Calculated properties

PBE gives tetragonal LaWC (lanthanum tungsten carbide) in P4/nmm a volume of 20 Å³/atom. r2SCAN predicts that tetragonal Ta2Ru4BeAs (tantalum ruthenium beryllium arsenide) in P4/mmm has a volume of 14 Å³/atom. r2SCAN gives tetragonal intermetallic Ta5Ni4Os3 in P4/mmm a volume of 14 Å³/atom. r2SCAN gives rhombohedral BiPb2SbO6 in R-3 a volume of 15 Å³/atom. r2SCAN+rVV10 predicts that tetragonal In5BiSb4 (indium bismuth antimonide) in I-4 has a volume of 35 Å³/atom. r2SCAN+rVV10 predicts that tetragonal ThOS in P4/nmm has a volume of 18 Å³/atom. As measured, it has a volume of 17.66 Å³/atom (diffraction). r2SCAN gives orthorhombic HfTaN3 (hafnium tantalum nitride) in Cmcm a volume of 11 Å³/atom. r2SCAN predicts that hexagonal intermetallic NdMn6GaSn5 in P-6m2 has a volume of 19 Å³/atom.